Computed values

LDA gives MoCl6 (No. 162) (P = 1 GPa) an average volume per atom of 21 Å^3/atom.
vdW-DF-cx predicts that SrRhSi6 (No. 123) (remark: doubtful: it includes the strain energy of another functional's geometry) has a formation enthalpy of -0.4 eV per atom.
r2SCAN gives Mg2LaNbO6 (No. 146) a static dielectric constant of 19.
r2SCAN gives Ag4LiI5 (No. 166) a calculated energy gap of 1.6 eV.
PBEsol gives V2MoRh (Fm-3m) an electron-phonon resistivity at 300 K of 50 μΩ cm.
PBEsol+DMFT predicts that Sc2NbVO7 (No. 8) has a largest long-lived d-shell local moment in the paramagnetic state of 1.895 μ_B and an instantaneous d-shell moment (maximum over sites) of 2.151 μ_B.
r2SCAN gives CoPdGe4 (No. 166) (-1% isotropic strain within the (0001) plane) an out-of-plane strain ε⊥ for the (0001) orientation of 2.074 %.
HSE06 gives AgCoS2 (R-3m) an average volume per atom of 17 Å^3/atom.
M08-SO predicts that LiRuCl6 (No. 2) has a total magnetic moment per atom of 0.0 μ_B/atom.
r2SCAN gives rubidium aluminate (RbAlO2) (No. 122) a directionally averaged hole effective mass (harmonic mean) of 1.825 m0.
PBEsol gives SrIn2P2 (No. 166) a Voigt–Reuss–Hill shear modulus of 35.41 GPa, a polycrystalline Young's modulus (Hill) of 87.83 GPa, a C11 of 111.8 GPa, a C12 of 26.30 GPa and a C13 of 31.78 GPa.
PBEsol predicts that HgPdAu6 (No. 139) (remark: without LO-TO splitting) has a maximum zone-center phonon frequency (no LO-TO splitting) of 152 1/cm.
HSE06 gives Mo4AlC2As (No. 187) (at the lattice parameters of Nb4AlC2As) a calculated energy gap of 0.0 eV.
RS-DDH predicts that Sn2TiO4 (No. 135) has a calculated energy gap of 2.1 eV. In the lab, it shows an optical gap of 1.5 eV (roughly, the onset of the photovoltage, at an unstated temperature, by surface photovoltage spectroscopy, on a powder).
r2SCAN+rVV10 predicts that NaIn3P2Te2 (No. 115) ((001)-plane biaxial strain: -3%, cell clamped out of plane) has a strain energy per atom of 17.48 meV per atom and a direction-averaged in-plane stress σip (positive for tension) of -3.226 GPa.
BEEF-vdW predicts that MgSc2In (No. 123) has a lowest optical-branch frequency at the BZ center (negative for an imaginary mode) of 134.2 1/cm.